crystal & symmetry & case & theory & remark & top zone-centre optical mode [cm⁻¹] & experimental value \\
\hline
ordered AlP0.5Sb0.5 & P3m1, no. 156 & - & PBEsol & without LO-TO splitting & 411 & - \\
trigonal magnesium antimonide & - & under 3 GPa pressure & PET-OMAD-S (machine-learned potential) & without LO-TO splitting & 261 & - \\
AlNiRh & P3m1, no. 156 & - & MACE-MPA-0 (machine-learned potential) & without LO-TO splitting & 339 & - \\
BNbTi & P3m1, no. 156 & - & PBEsol & without LO-TO splitting & 588 & - \\
ReC2 & P63/mmc & on the lattice of ReB2 & PET-OMAD-S (machine-learned potential) & without LO-TO splitting & 574 & - \\
CdAs2O6 & P-31m & at 6 GPa & PET-OMat-S (machine-learned potential) & without LO-TO splitting & 733 & - \\
ZB indium phosphide & - & - & GFN1-xTB (tight binding) & without LO-TO splitting & 333 & highest zone-centre phonon = 306.9 cm⁻¹ (zinc blende (B3), confocal micro-Raman) \\
defect chalcopyrite ZnGa2Te4 & I-4 & - & PET-OMAD-S (machine-learned potential) & without LO-TO splitting & 213 & - \\
BiMgTl & P4/nmm, no. 129 & - & PBEsol & without LO-TO splitting & 211 & - \\
HfTaTi2N4 & I-4m2 & - & r2SCAN & without LO-TO splitting & 583 & - \\
Heusler AlRu2Ti & - & - & PET-OMAD-S (machine-learned potential) & without LO-TO splitting & 329 & - \\
K2NiF6 & Fm-3m & - & PBEsol & without LO-TO splitting & 643 & highest zone-centre phonon = 658 cm⁻¹ (nu3 Ni-F stretch) \\